Calculated properties

According to r²SCAN, cubic Y2AuIn in Fm-3m has a formation energy of -0.73 eV/atom.
According to r²SCAN+rVV10, hexagonal KNb6Ga2Sn2Sb4 in P6/mmm has a formation energy of -0.17 eV/atom.
According to r²SCAN, tetragonal LiZr3Pd2N in P4/mmm has a formation energy of -0.92 eV/atom.
According to r²SCAN+rVV10, HgCdSnGeAs4 in I-4 has a formation energy of -0.04 eV/atom.
According to HSE06, rhombohedral Ac2MgGeO6 in R-3 has a formation energy of -2.94 eV/atom.
At the r²SCAN level, trigonal Hf2Ru5Ga2 in P-3m1 shows a formation energy of -0.51 eV/atom.
According to r²SCAN+U, tetragonal MgCo3Al8O16 in P-4m2 has a formation energy of -2.96 eV/atom.
According to r²SCAN+U, triclinic Co15V(TeO3)8F16 in P1 has a formation energy of -1.72 eV/atom.
At the r²SCAN level, tetragonal Fe15Pd44Be in P4/m shows a formation energy of -0.16 eV/atom.
According to r²SCAN, Zn3N2 in C2/m has a formation energy of 0.01 eV/atom. Experimentally, Zn3N2 (Ia-3) has a formation enthalpy of -43.5 kJ/mol (powder, high-temperature oxide melt drop solution calorimetry).
According to r²SCAN, trigonal Cu4ScSe4 in P-3m1 has a formation energy of -0.62 eV/atom.
At the PBE0 level, NbGaGe in Cmcm shows a formation energy of -0.43 eV/atom.